Experimentally, CsNiBr3 (P63/mmc) has a volume of 29.66 Å³/atom (100 K, diffraction). Within r²SCAN+U+rVV10, caesium nickel bromide (CsNiBr₃) (P6₃/mmc, No. 194) is found to have a V/N of 30 Å³/atom.